Computed values

According to HSE12s, the (110) surface of MgAuBiTe3 in P21/m (7.8 Å film) has a computed E_gap of 1.5 eV.

According to hybrid DFT (HSE06), a (11-20)-oriented surface of Au2InSn in R3m, No. 160 (t_film = 4.0 Å) has a computed E_gap of 0.0 eV.

According to HISS+SOC, a (110)-oriented surface of Nb3Rh in Fm-3m, No. 225 (t_film = 9.0 Å) has a computed E_gap of 0.0 eV. Experiment gives bulk Nb3Rh (Pm-3n) a band gap of 0 eV (a metal, no gap).

At the hybrid DFT (HSE06) level, a (100)-oriented surface of Ba6InMg2 in Fmmm, No. 69 (t_film = 9.1 Å) shows a computed E_gap of 0.0 eV.

According to hybrid DFT (HSE06), lithium bismuthide (Li3Bi) in Cmcm, No. 63 has a computed E_gap of 0.8 eV. When Li3Bi (Fm-3m) is measured, the band gap is 0.7 eV (thermal gap).

According to hybrid DFT (HSE06), the (010) surface of HfNb2TiO8 in Imm2 (10.1 Å film) has a computed E_gap of 0.0 eV.

At the DFT (r2SCAN) level, PdWP2 in P63/mmc shows a computed E_gap of 0.0 eV.

At the DFT (r2SCAN) level, C2GeHf4Si in P-6m2, No. 187 shows a computed E_gap of 0.0 eV.

According to hybrid DFT (HSE06), a (101)-oriented film of cadmium oxide (CdO) (≈10-Å-thick layer) has a computed E_gap of 2.1 eV.

At the HSE06+D3 level, a 2D sheet of Mo2SSe2Te in Cm, No. 8 (2-layer) shows a computed E_gap of 1.7 eV.

According to DFT-LDA, AsHfMgPt2Sb in Fdd2, No. 43 has a computed E_gap of 0.0 eV.

At the HSE12 level, a (010)-oriented surface of AsIn2P in Cm, No. 8 (t_film = 6.3 Å) shows a computed E_gap of 1.3 eV.

According to DFT (r2SCAN), Hg2Te5Zn3 in I-4m2, No. 119 has a computed E_gap of 0.7 eV.

At the mBJ level, Mg2SiSe4 in Fd-3m shows a computed E_gap of 0.9 eV.

At the DFT (r2SCAN) level, a (001)-oriented surface of SeSr3Te2 in Immm, No. 71 (t_film = 13.8 Å) shows a computed E_gap of 1.9 eV.

At the hybrid DFT (HSE06) level, the (100) surface of ScGeTaO6 in P42nm (4.6 Å film) shows a computed E_gap of 5.4 eV.

According to SCAN0, Cu2Bi2HfO4S2 in Fmmm has a computed E_gap of 2.4 eV.

According to HSE12, a (100)-oriented surface of IrLaPRhSn in P4/nmm, No. 129 (t_film = 8.2 Å) has a computed E_gap of 0.0 eV.

According to optB86b-vdW, Sn3SiGe in Imma has a computed E_gap of 0.0 eV.

At the BEEF-vdW level, a (100)-oriented surface of Ca5SrZn6 in Cmmm, No. 65 (t_film = 7.8 Å) shows a computed E_gap of 0.0 eV.

At the hybrid DFT (HSE06) level, Nb3VRh4In2 in Amm2 shows a computed E_gap of 0.0 eV.

According to HISS, Ga2PtZr2 in P4/mbm, No. 127 has a computed E_gap of 0.0 eV.

According to HSE06+D3(BJ), a 2D sheet of HHfITe in R3m, No. 160 (2-layer) has a computed E_gap of 1.3 eV.

At the hybrid DFT (HSE06) level, a (11-20) film of BaAuGe (about 9 Å thick (on the ordered crystal's own axes), with Sr for the outermost Ba) shows a computed E_gap of 0.0 eV.

At the DFT (r2SCAN) level, a (110)-oriented film of AlCuIrNi (ca. 8 Å thick, outermost aluminum exchanged for gallium) shows a computed E_gap of 0.0 eV.

According to DFT (PBEsol), a (001)-oriented surface of InPtSr in P213, No. 198 (t_film = 3.5 Å) has a computed E_gap of 0.0 eV.

According to hybrid DFT (HSE06), a (111)-oriented surface of β-cobalt (t_film = 10.0 Å) has a computed E_gap of 0.0 eV. Experiment gives bulk Co (A1, Fm-3m) a band gap of 0 eV (metallic, no gap).

According to DFT-LDA, As2O12PY3 in C222, No. 21 has a computed E_gap of 4.1 eV.

At the HSE12s level, a (11-20)-oriented surface of F6PbPd in R-3m, No. 166 (t_film = 3.7 Å) shows a computed E_gap of 3.8 eV.

According to hybrid DFT (HSE06), Bi2PSn4 in R-3m, No. 166 has a computed E_gap of 0.0 eV.

At the HSE03 level, a (100)-oriented surface of Ge2Ta3 in P4/mbm, No. 127 (t_film = 6.8 Å) shows a computed E_gap of 0.0 eV.

At the HSE12 level, the (11-20) surface of MgCdTe2 in R3m (4.6 Å film) shows a computed E_gap of 3.4 eV.